DFT results

compound, symmetry, system, method, remark, result, experiment
Sc2GaAlO6, P-6m2, -1% biaxial strain in the (0001) plane, DFT (PBEsol), -, hole mass (harmonic mean over directions) 1.141 m_e, -
CdZn5O6, Cm, +2.4% biaxial strain in the (100) plane, revPBE, -, volume 13.5 Å³ per atom, -
cubic SrTiO3, "Pm-3m, no. 221", [110] axis strained uniaxially by +0.8%, GW (G₀W₀@PBE), -, calculated smallest direct gap 3.623 eV, "unstrained SrTiO3 (cubic perovskite, Pm-3m): smallest direct gap 3.75 eV"
Ni2CuSn, "Pmm2, no. 25", -, vdW-DF-cx, -, density of states within about 0.2 eV of the Fermi level 0.598 states/eV per atom, -
ordered Hf0.5Zr0.5Se2, "P-4m2, no. 115", -, HSE06@PBE, -, calculated band gap 1.08 eV, -
Ti2Ni, "Fd-3m, no. 227", pressurized to 6 GPa, PET-MAD-S 1.6 (machine-learned potential), -, volume 14.2 Å³ per atom, Ti2Ni (Fd-3m) at ambient pressure: volume 15.11 Å³/atom (diffraction)
face-centered cubic Ru, -, -, r2SCAN meta-GGA, -, elastic constant C44 258.2 GPa; Poisson's ratio (Hill average) 0.254; longitudinal speed of sound in a polycrystal 6.913 km/s; transverse speed of sound in a polycrystal 3.967 km/s; elastic Debye temperature 550.2 K, "Ru (A3, P63/mmc): Debye temperature 580 K; Ru (hcp, P63/mmc): Poisson's ratio 0.25 (298 K, annealed), longitudinal speed of sound 6530 m/s, or 6.53 km/s (293 K), transverse speed of sound 3740 m/s"
Li6NBr3, "Fm-3m, no. 225", pressurized to 8 GPa, SevenNet-0 (machine-learned potential), -, volume 15.0 Å³ per atom, Li6NBr3 (Fm-3m) at ambient pressure: volume 17.59 Å³/atom (diffraction)
In3Ga3S2Se4, "Cm, no. 8", [100] axis strained uniaxially by -3%, r2SCAN+D3(BJ), -, lattice constant a 16.16 Å; lattice constant b 3.827 Å; lattice constant c 11.97 Å; density 5.053 g/cm³; mean distance to the nearest neighbour 2.471 Å; shortest distance from Se to its first shell of neighbours 2.433 Å, -
TaW4CN4, "P-6m2, no. 187", (0001) in-plane biaxial strain of +1%, DFT (PBE), -, lattice constant a 2.934 Å; lattice constant c 14.30 Å; density 15.33 g/cm³; mean distance to the nearest neighbour 2.208 Å; shortest distance from Ta to its first shell of neighbours 2.234 Å; longest distance from Ta to its first shell of neighbours 2.234 Å, -
Li2AuZnCd4, "R3m, no. 160", -, RPBE, doubtful: it includes the strain energy of another functional's geometry, formation energy -0.17 eV per atom, -
CsCrP2Te7, "C2, no. 5", -, DFT (PBE), doubtful: the gap is so narrow that the bands may be inverted, electron effective mass 0.24 electron masses, -